Simulation summary

CoNiIn2 (space group P4/mmm), +2% biaxial strain in the (100) plane, other dimensions held by DFT-LDA => electronic DOS in a window of about ±0.2 eV centered on the Fermi energy 0.648 states/eV per atom, average electron speed at the Fermi level 4.092 10⁵ m/s, spin polarization P close to the Fermi level -1.57 %, maximum local spin moment 0.446 μ_B, E_strained − E_unstrained 11.00 meV/atom, average in-plane stress (tensile positive) 6.039 GPa
NbNF (space group No. 31) by DFT-LDA => average volume per atom 12.0 A^3/atom
Sc3BAl2N6 (space group Amm2) by GGA-PBEsol => effective mass of electrons 0.72 m₀
InAlAsN (space group Pmm2) by PBE+D3 (remark: doubtful: the k-mesh, or the interpolation on it, may be too coarse) => electronic DOS in a window of about ±0.2 eV centered on the Fermi energy 0.272 states/eV per atom
Na3Tl3CoO4 (space group No. 186) by PBE+U => net spin moment 0.27 μ_B/atom
Ga2TeSe, sheet by GGA-PBE (remark: without LO-TO splitting) => highest-frequency Γ mode without LO–TO splitting 284 cm-1
AlB7N8 (space group No. 38) by rev-vdW-DF2 => heat of formation -1.18 eV per atom
Zr2Ni (space group No. 140) by RPBE => electronic DOS in a window of about ±0.2 eV centered on the Fermi energy 1.023 states/eV per atom
AuCu3-type ThSn3 (space group Pm-3m), -1% biaxial strain in the (001) plane by r²SCAN => average volume per atom 26.5 A^3/atom [lab value: unstrained ThSn3 (Pm-3m): volume = 26.31 Å³/atom (diffraction)]
GaAlAsSb (space group No. 25) by SevenNet-0 (machine-learned potential) => lowest q = 0 optical phonon frequency ν_opt (minus sign if imaginary) 78.40 cm-1
HfTi3Si8 (space group No. 38) by optB88-vdW => electronic DOS in a window of about ±0.4 eV centered on the Fermi energy 0.286 states/eV per atom
TiLuSc2O6 (space group No. 155) by SCAN => net spin moment 0.10 μ_B/atom
ScAuGe (space group No. 186), at a pressure of 5 GPa by r²SCAN (remark: doubtful) => electronic DOS in a window of about ±0.2 eV centered on the Fermi energy 0.138 states/eV per atom
CsBa2V3O10 (space group No. 123) by PBE+U => heat of formation -2.63 eV per atom
CsRbCu2Hf2N4 (space group No. 121), +1% (001) biaxial strain by GGA-PBE => strain perpendicular to the (001) plane -0.422 %
PtCuAl (space group No. 156) by GGA-PBEsol => product of resistivity and electron mean free path in the ab plane 8.403 10⁻¹⁶ Ω m², ρλ product along [001] 7.712 10⁻¹⁶ Ω m², Poisson's ratio (Voigt–Reuss–Hill average) 0.344, isotropic aggregate VP 4.654 km/s, aggregate shear-wave velocity VS 2.269 km/s, θD^el 316.1 K
Nb4C3Ge (space group No. 194) by GGA-PBEsol => density 7.968 g/cc, mean nearest-neighbor separation 2.257 Å, a-axis length 3.148 Å, c lattice constant 23.33 Å, avg. NN distance at the Ge site (6 neighbors) 2.773 Å
indium monotelluride, free-standing 2D crystal by HSE06@PBE => electron affinity (EA) 3.86 eV
K2OsI5Br (space group I4mm) by r²SCAN (remark: doubtful: it includes the strain energy of another functional's geometry) => heat of formation -0.91 eV per atom
Ba3ZrTi2O9 (space group No. 25), at a pressure of 4 GPa by r²SCAN (remark: doubtful) => reciprocal of the direction-averaged inverse hole effective mass 1.312 m₀
B2 PdIn, at a pressure of 10 GPa by PET-MAD-S 1.6 (machine-learned potential) => average volume per atom 16.3 A^3/atom
Cd3Mg4S4Se3 (space group No. 160), -2.4% (11-20) biaxial strain by GGA-PBEsol => strain perpendicular to the (11-20) plane 2.521 %
WVS3Se (space group No. 156) by HSE => maximum local spin moment 1.025 μ_B
CaHgGeSe3 (space group No. 174) by GGA-PBEsol => heat of formation -0.52 eV per atom
Cd2SeTe (space group R3m), +1.5% biaxial strain in the (0001) plane by GGA-PBEsol (remark: without LO-TO splitting) => highest-frequency Γ mode without LO–TO splitting 173 cm-1
LaYN2 (space group No. 12), shear strain of +0.75% between the [010] and [001] directions by PET-MAD-S 1.6+D3(BJ) (machine-learned potential) => E_strained − E_unstrained 0.292 meV/atom, τ 0.723 GPa
Co3Rh (space group No. 187) by WC => net spin moment 1.38 μ_B/atom
TiO2(B) (space group C2/m) by r²SCAN => calculated minimum direct energy gap 3.323 eV [lab value: TiO2 (anatase, I41/amd): smallest direct gap = 3.5 eV]
zincblende gallium antimonide, at a pressure of 2 GPa by GGA-PBEsol => calculated energy gap 0.26 eV [lab value: GaSb (zincblende, F-43m) at ambient pressure: band gap = 0.81 eV (4 K)]
SnGe (space group R-3m), -4.5% biaxial strain in the (11-20) plane by r²SCAN => average volume per atom 27.6 A^3/atom
Bi3Se4 (space group No. 166), uniaxial strain ∥ [1-100]: +0.8% by DFT-LDA (remark: doubtful) => E_strained − E_unstrained -0.063 meV/atom
InGaAlP3 (space group No. 156) by HSE06@PBE => calculated energy gap 1.96 eV